DFT (LDA) gives delafossite AgInO2 (uniaxial [1-100] strain of -1.2%) (remark: without LO-TO splitting) an ω_max(Γ) of 629 cm-1. When unstrained AgInO2 (3-layer polytype, R-3m) is measured, the highest zone-centre phonon is 614 cm⁻¹ (powder, Raman).